Task: estimate the r2SCAN+U with independent particles and HSE06's gap, where absorption reaches 1 per μm result for Ni$_2$V$_4$O$_9$ (No. 9) (gap: HSE06, wavelength: 589, thickness: 50).
Answer: absorption onset (α = 1 μm⁻¹) 1.63 eV

Q: What does r²SCAN give for a (105)-oriented surface of Rh$_5$Pt$_2$ (No. 139)?
A: The surface energy is 2.22 J m⁻².

Task: estimate the r²SCAN result for Sr$_2$Nb$_5$O$_9$ (No. 123).
Answer: root mean square Fermi velocity 5.72 10⁵ m/s, intraband plasma frequency for a-axis polarisation 3.66 eV, ω$_p$,b 3.66 eV and plasma frequency ω$_p$ along c 1.33 eV

Task: estimate the strained cells' levels (r2SCAN, without spin-orbit coupling) result for Zn$_2$TeSe (No. 115).
Answer: electron DP constant 5.1 eV

Task: estimate the ensemble Monte Carlo (on r2SCAN's valleys corrected by HSE06) result for Ga$_4$SbP$_3$ (No. 215).
Answer: peak drift velocity v$_p$ of electrons 1.514 10⁷ cm/s, average electron velocity over the first 50 nm at 100 kV/cm 2.54 10⁷ cm/s and drift velocity of electrons in an electric field of 100 kV/cm 0.79 10⁷ cm/s

Q: What does r²SCAN give for HfZr3N2 (P-3m1) (remark: the magnetic order is undecided)?
A: The magnetic moment is 0.13 μ_B/atom.

Task: estimate the r2SCAN, from the optical spectrum result for barium monogermanide (No. 63).
Answer: ħω_p (Drude) 1.85 eV

Task: estimate the r2SCAN+rVV10 result for Lu$_7$Ni$_2$Te$_2$ (No. 44).
Answer: atomic volume 24.0 Å³ per atom
In the lab, it shows a volume of 24.54 Å³/atom (diffraction).